Simulation summary

Calculations on an atomically thin sheet of MoTaSe3Te with rSCAN (remark: doubtful) yield a work function φ of 5.6 eV. With PBEsol, we obtain for MgZnO2 in R-3m (-1.5% uniaxial strain along [0001]) a calculated direct band gap of 2.970 eV. In the lab, MgZnO2 (alloy, P63mc) shows a band gap of 4.5 eV (film). Calculations on PdPtNb6 in P4/mmm, tetragonal (+0.5% biaxial strain in the (110) plane) with PET-OMAD-S (machine-learned potential) yield an E(ε) − E(0) of 0.561 meV atom⁻¹ and an average in-plane normal stress (+ tensile, − compressive) of 1.097 GPa. With MACE-MPA-0+D3(BJ) (machine-learned potential), we obtain for Al2InGaSe6 in P-6m2 a formation energy from the elements of -0.4 eV/atom. With PBEsol, we obtain for Ti3VSi8 in Pmm2, orthorhombic a formation energy from the elements of -0.6 eV/atom. Calculations on ZB gallium arsenide with PBEsol yield a formation energy from the elements of -0.3 eV/atom. Experiment gives it a formation enthalpy of -17 kcal/mol (298 K). Calculations on Ti2PbBaO6 in P4mm, tetragonal with WC (remark: doubtful) yield an electron band mass of 0.74 mₑ. With HSE06@PBE, we obtain for SnSe2O6 in Pa-3, cubic (+1.5% uniaxial strain along [001], other dimensions held) (remark: doubtful: the step to a band edge, which was taken from another method's bands, may not hold here) a calculated band-gap energy of 4.6 eV. With HSE06, we obtain for AlB3As4 in P-43m, cubic a calculated direct band gap of 1.589 eV. With r²SCAN, we obtain for VBiSe2Te2 in P2/m, monoclinic an average DOS within approximately ±0.4 eV of the Fermi level of 0.516 states/eV per atom and a maximum site-projected spin moment of 1.591 μ_B. With LDA, we obtain for AlGa3In4N8 in Pm, monoclinic (+4.5% shear strain between [001] and [010]) a calculated band-gap energy of 0.3 eV. Calculations on ZnCaAsI in Pmm2, orthorhombic with PBEsol yield a D_calc of 3.763 g/cc, an average distance from each atom to its closest neighbor of 2.648 Å, a cell length a of 4.283 Å, a unit cell dimension b of 4.770 Å, a lattice parameter c of 6.637 Å and an average distance from the Ca site to its 4 nearest neighbors of 2.940 Å. Calculations on Zn8Se7Te in R3m, rhombohedral with PET-OMat-S (machine-learned potential) yield an isotropic shear modulus μ (Hill approximation) of 26.63 GPa, an E_VRH of 68.55 GPa, a C11 of 95.71 GPa, a C12 of 35.93 GPa, a C13 of 29.29 GPa and a C33 of 102.7 GPa. Calculations on Co3RuSi8 in C2/m, monoclinic with PBEsol yield an average DOS within approximately ±0.4 eV of the Fermi level of 0.426 states/eV per atom. With PBE+D3(BJ), we obtain for Hf2Se3Te in P-3m1, trigonal an average DOS within approximately ±0.4 eV of the Fermi level of 0.187 states/eV per atom. With SevenNet-l3i5 (machine-learned potential), we obtain for Sc2CaTiO6 in R3 (remark: without LO-TO splitting) a highest optical phonon frequency at Γ of 648 cm-1.